Simulation summary

DFT (LDA) gives L12 TiZn3 (Pm-3m) (+2% uniaxial strain along [110]) an electronic density of states near the Fermi level (within about 0.2 eV) of 0.716 states/eV per atom, a mean Fermi speed of 3.606 10⁵ m/s, an E<sub>strained</sub> − E<sub>unstrained</sub> of 1.212 meV/atom and a uniaxial stress (tension positive) of 1.618 GPa. DFT (PBE) gives Ni<sub>2</sub>InSb (P2<sub>1</sub>) (at 4 gigapascals) an electronic density of states near the Fermi level (within about 0.2 eV) of 0.463 states/eV per atom. RPBE predicts that scandium orthoniobate (P-4m2) (at 15 gigapascals) has a calculated E<sub>gap</sub> of 1.87 eV. Experiment gives ScNbO4 (monoclinic wolframite-type, P2/c) at ambient pressure a band gap of 4.8 eV (powder, UV-vis diffuse reflectance). DFT (PBEsol) gives Ca2TiSnO6 (P4mm) (on the lattice of Pb2TiSnO6) an average nearest-neighbour interatomic distance of 2.056 Å and a d<sub>avg</sub> (Ca site to first-shell neighbours) of 2.746 Å. DFT (PBE) gives SnCdSe2 (P4/mmm) (-1.2% uniaxial strain along [001]) an electronic density of states near the Fermi level (within about 0.2 eV) of 0.193 states/eV per atom, an E<sub>strained</sub> − E<sub>unstrained</sub> of 1.279 meV/atom and a uniaxial stress (tension positive) of -1.283 GPa. r²SCAN+rVV10 predicts that Sn<sub>2</sub>SiGe<sub>3</sub> (P3m1) (under biaxial strain of +1% in the (0001) plane) has an electronic density of states near the Fermi level (within about 0.2 eV) of 0.034 states/eV per atom. DFT (LDA) gives MgZn2O3 (C2/m) (+0.8% uniaxial strain along [100]) a CBM effective mass of 0.24 mₑ. DFT (PBE) predicts that Li2PtF6 (P42/mnm) (+3% biaxial strain in the (001) plane) has a volume of 12.1 Å³/atom. In the lab, unstrained Li2PtF6 (P42/mnm) shows a volume of 10.93 Å³/atom (150 K, diffraction). DFT (PBE) gives YScAlN<sub>3</sub> (C2/m) (-1.2% strain applied along the [001] axis) a first-shell Y bond distance (max.) of 2.424 Å and a mean strain normal to the load axis of 0.449 %. DFT (PBE) gives a freestanding sheet of Pd<sub>5</sub>AlI<sub>2</sub> (uniaxially strained in-plane by +0.75%, normal to a shortest lattice vector) a work function of 4.29 eV. RPBE gives dolomite-type BaB<sub>2</sub>TiO<sub>6</sub> (R-3) (remark: doubtful: it includes the strain energy of another functional's geometry) a formation energy of -2.68 eV/atom. PBE+U predicts that FeV2P2O10 (P21/c) has a volume of 11.9 Å³/atom. PET-MAD-S 1.6 (machine-learned potential) predicts that WMoO<sub>6</sub> (P2<sub>1</sub>) (under biaxial strain of +1.6% in the (001) plane) (remark: without LO-TO splitting) has a top zone-centre optical mode of 991 cm⁻¹. DFT (PBEsol) predicts that osmium sesquisilicide (Pbcn) (under biaxial strain of +1.5% in the (001) plane) has a harmonic average of the effective mass of holes over crystal directions of 0.426 mₑ, an E<sub>strained</sub> − E<sub>unstrained</sub> of 9.031 meV/atom and a mean in-plane stress σ<sub>∥</sub> (positive = tensile) of 6.810 GPa. DFT (r2SCAN) gives β-HgS (F-43m) (remark: doubtful) an average nearest-neighbour interatomic distance of 2.577 Å. LDA+U predicts that Pb<sub>3</sub>VMnO<sub>8</sub> (R3m) (remark: doubtful) has a CBM effective mass of 0.77 mₑ.